Simulation summary

compound, space group, system, method, remark, result, expt.
Sn5Te6, C2/m, -, DFT (r2SCAN), -, minimum nearest-neighbour distance 3.053 Å, -
Al5As6In2Sb, Cm, "neutral As-site vacancy (VAs) (site 1 of 6), supercell size: 42 atoms", hybrid DFT (HSE06), doubtful, total magnetic moment per cell 1 Bohr magnetons, -
Sc2ZrGa2, P4/mbm, "Si substituting for Ga, 1 in 12", hybrid DFT (HSE06), -, average DOS within approximately ±0.4 eV of the Fermi level 0.856 states/eV per atom, -
AgCu9, Cmmm, "(100) surface, 7.3 Å film", DFT (PBEsol), "doubtful: the k-mesh, or the interpolation on it, may be too coarse", average DOS within approximately ±0.2 eV of the Fermi level 0.304 states/eV per atom, -
(010)-oriented Ta5W surface, Cmmm, t_film = 13.8 Å, r2SCAN+SOC, -, average DOS within approximately ±0.2 eV of the Fermi level 1.209 states/eV per atom, -
InPd2SbZr2, I-42d, "Co on the Pd site (CoPd), 1 of 8 replaced", PET-OMat-S (machine-learned potential), -, substitution energy 0.56 eV, -
AsSc2Sn, R-3m, "neutral Sc-on-Sn antisite (ScSn), 28-atom host supercell, chemical potentials taken from the elemental phases", optB88-vdW, doubtful: it includes the strain energy of another functional's geometry, formation enthalpy 2.12 eV, -
La2ZrO5, Cmcm, "neutral La vacancy, 32-atom cell", DFT (r2SCAN), -, total magnetic moment per cell 1 Bohr magnetons; maximum spin magnetic moment on a single atom 0.660 Bohr magnetons, -
Ag2GeHgS2Te2, C2, -, DFT (PBEsol), -, V/N 26.3 Å3/atom, -
Al2LaMgPt2, P-3m1, -, DFT (PBEsol), -, V/N 19.3 Å3/atom, -
N2SSbTi4, P-6m2, "neutral N-site vacancy (VN), 32-atom host supercell, chemical potentials taken from the elemental phases", PET-OMat-S (machine-learned potential), -, formation enthalpy 3.67 eV, -
Pt2Ta, Immm, "neutral H interstitial defect (H_i), 27-atom cell, Ta-rich growth conditions", WC, doubtful: it includes the strain energy of another functional's geometry, formation enthalpy 0.29 eV, -
Ga2SSe2, Cm, -, hybrid DFT (HSE06), -, calculated smallest direct gap 1.788 eV, -
S2Se2V5, C2/m, "neutral vanadium-site vacancy (v_V) (next to 2 S, 2 Se and 8 V), supercell size: 27 atoms", hybrid DFT (HSE06), -, average DOS within approximately ±0.4 eV of the Fermi level 0.481 states/eV per atom, -
(010)-oriented Ge6Mo2W surface, Immm, t_film = 12.3 Å, r2SCAN+SOC, doubtful: it includes the strain energy of another functional's geometry, surface energy per unit area 1.58 J/m^2, -
(010)-oriented BC3K2N3 surface, Fdd2, t_film = 10.0 Å, DFT (PBEsol), -, surface energy per unit area 0.19 J/m^2, -
ordered VZn0.5Hg1.5Ga, Fmmm, -, hybrid DFT (HSE06), -, B0 116 GPa, -
(11-20)-oriented hexagonal Gd2O2S surface, -, t_film = 3.8 Å, HSE03, -, maximum spin magnetic moment on a single atom 6.882 Bohr magnetons, -
Mg2PN3, Cmc21, "As substituting for N (next to 2 P), 1 in 18", hybrid DFT (HSE06), -, calculated largest Eg near the Fermi energy 3.777 eV; calculated occupied-unoccupied gap 3.777 eV, "undoped Mg2PN3 (Cmc21): band gap 5.0 eV (powder, diffuse reflectance)"
Mg2Zn3S3O2, P1, -, DFT (r2SCAN), -, Debye temperature from elastic wave velocities 395.0 K, -
HfCoSi, I4/mmm, "(100) surface, 5.5 Å film", DFT (PBEsol), -, surface energy per unit area 2.71 J/m^2, -
Mg2MnRh3, P4/mmm, -, DFT (r2SCAN), -, average DOS within approximately ±0.4 eV of the Fermi level 0.664 states/eV per atom; maximum spin magnetic moment on a single atom 3.903 Bohr magnetons, -
Sn4Ge3, P1, "neutral Ge vacancy (site 5 of 6), 28-atom cell", DFT (LDA), -, average DOS within approximately ±0.4 eV of the Fermi level 0.286 states/eV per atom, -
(100)-oriented Fe2GeMnN surface, I4/mcm, t_film = 7.7 Å, DFT (r2SCAN), not the ground state; doubtful, surface energy per unit area 1.09 J/m^2, -